DFT results

2H-SiC (space group P63mc) by r²SCAN+D3(BJ) → mean atomic volume 10 Å³ per atom; vs measured: volume 10.34 Å³/atom (diffraction)
NiPtGe4 (space group P2/m), SL with (m, n) = (1, 1) by HSE06 → mean atomic volume 16 Å³ per atom
ZrTaC2 (space group R-3m), SL with (m, n) = (2, 2) by PBEsol → mean atomic volume 12 Å³ per atom
Co5Pd (space group P-6m2) by PBEsol → mean atomic volume 11 Å³ per atom
Co10CuPd (space group P-6m2), SL with (m, n) = (1, 1) by SevenNet-l3i5 (machine-learned potential) → mean atomic volume 11 Å³ per atom
AgCO3 (space group R-3c) by SevenNet-l3i5 (machine-learned potential) → mean atomic volume 12 Å³ per atom
MnB2 (space group P6/mmm) by PBEsol (remark: not the ground state) → mean atomic volume 7 Å³ per atom; vs measured: volume 7.92 Å³/atom (diffraction)
CaMg2Sb2 (space group I4/mmm) by PBEsol → mean atomic volume 27 Å³ per atom; vs measured: CaMg2Sb2 (P-3m1): volume 28.51 Å³/atom (diffraction)
Sc6In2CN (space group P4/mmm), SL with (m, n) = (1, 1) by r²SCAN → mean atomic volume 18 Å³ per atom
LaAuO2 (space group P2/c) by SevenNet-0+D3(BJ) (machine-learned potential) → mean atomic volume 18 Å³ per atom
Cs2RuI6 (space group Fm-3m) by PBEsol → mean atomic volume 39 Å³ per atom
LaNiSnGe (space group Cmcm) by PBEsol → mean atomic volume 21 Å³ per atom
bct Sn (space group I4/mmm) by r²SCAN → mean atomic volume 27 Å³ per atom; vs measured: volume 29.51 Å³/atom (diffraction)
YLuLa6O2 (space group P4/mmm), SL with (m, n) = (1, 1) by r²SCAN → mean atomic volume 28 Å³ per atom
PtAuAg2 (space group R-3m), 2 + 2 superlattice by PBEsol → mean atomic volume 16 Å³ per atom
Ti2Sn (space group P6_3/mmc) by SevenNet-0 (machine-learned potential) → mean atomic volume 19 Å³ per atom; vs measured: volume 17.81 Å³/atom (diffraction)
TiRhCu2Ni2 (space group P-4m2), SL with (m, n) = (2, 2) by PET-OMat-S (machine-learned potential) → mean atomic volume 12 Å³ per atom
Lu2SbBi (space group R-3m) by PBEsol → mean atomic volume 28 Å³ per atom
Mo3MnInSnC2 (space group P3m1), SL with (m, n) = (1, 1) by PBEsol → mean atomic volume 14 Å³ per atom
CsRbMgCdSb2 (space group Pmm2), SL with (m, n) = (1, 1) by r²SCAN+rVV10 → mean atomic volume 35 Å³ per atom
BaSrC4 (space group Cm), 1 + 1 superlattice by HSE06 → mean atomic volume 21 Å³ per atom
ZrScCu4Ag6 (space group Pmm2), 1 + 1 superlattice by r²SCAN → mean atomic volume 16 Å³ per atom
CsMnBr3 (space group P6_3/mmc) by PBEsol (remark: not the ground state) → mean atomic volume 32 Å³ per atom; vs measured: volume 32.76 Å³/atom (diffraction)
Nb2V2CrMoAl2 (space group Pm), SL with (m, n) = (1, 1) by r²SCAN (remark: doubtful) → mean atomic volume 15 Å³ per atom